Computed values

crystal, symmetry, expt., theory, result
Y2Cu2O5, I4_1/amd, Y2Cu2O5 (Pna21): volume 13.07 Å³/atom (diffraction), r2SCAN, average volume per atom 13.4 Å^3/atom
CaCrSb, P-62m, -, r2SCAN+rVV10, calculated density 4.91 g cm⁻³; energy above the lowest-energy combination of other phases 76 meV per atom; cohesive energy 3.58 eV atom⁻¹
ordered In0.5Ga1.5Se3, P3_1, -, r2SCAN+rVV10, computed VBM–CBM gap 1.35 eV
Ruddlesden-Popper Sr2TiO4, I4/mmm, density 4.7 g/cm³, r2SCAN, calculated density 5.01 g cm⁻³; energy above the lowest-energy combination of other phases -11 meV per atom; cohesive energy 6.15 eV atom⁻¹
CdTi2Se4, C2/m, -, r2SCAN, average volume per atom 22.5 Å^3/atom
CoGe, Pnma, -, "the learned potential PET-OMATPES, at its own relaxed structure and not DFT's", "equilibrium volume predicted by a machine-learned interatomic potential 12.84 Å^3/atom; E_f (MLIP energies, MLIP-relaxed geometries) -0.105 eV atom⁻¹; MLIP energy above competing phases (MLIP-relaxed structures) -52 meV per atom"
In2Ti2O7, C2/m, -, AFQMC on cohesion (against r2SCAN), ΔE_coh (AFQMC − DFT) -0.08 eV atom⁻¹
Mn3Ru3Sn2, P-6m2, -, r2SCAN, magnetisation μ₀M with spins free to rotate 0.19 T; EFM − E_min (minimum over collinear and non-collinear orders) 84 meV per magnetic atom
NdHfAl2, P6_3/mmc, -, r2SCAN, average volume per atom 21.9 Å^3/atom
SnVF4, P2_1/c, -, r2SCAN+U+rVV10, ΔEf -2.67 eV atom⁻¹
NaCl-type MgTe, -, "MgTe (phase not stated): cohesive energy 2.86 eV per atom (heats of formation); MgTe (wurtzite, P63mc): density 3.85 g/cm³", r2SCAN+rVV10, calculated density 4.85 g cm⁻³; cohesive energy 3.15 eV atom⁻¹
MgBeAlNbN4, Pc, -, the RPA on formation and cohesion (on r2SCAN's orbitals), formation energy in the random phase approximation -1.13 eV atom⁻¹; RPA cohesive energy 5.36 eV atom⁻¹
NiAu4S3, C2/c, -, r2SCAN, total magnetic moment per atom 0.00 μ_B/atom
Ti2ReIr, Cmcm, -, r2SCAN, ΔEf -0.84 eV atom⁻¹
Cr8Ga4CN3, P6_3/mmc, -, r2SCAN, site magnetic moment (max.) 2.43 μB; saturation magnetisation μ_0M_s 0.02 T; magnitude of the spin polarization at the Fermi level 8 %; energy gain of the FM state over the most stable alternative spin configuration -148 meV per magnetic atom
GeV3OS4, P-1, -, r2SCAN+rVV10, average volume per atom 16.5 Å^3/atom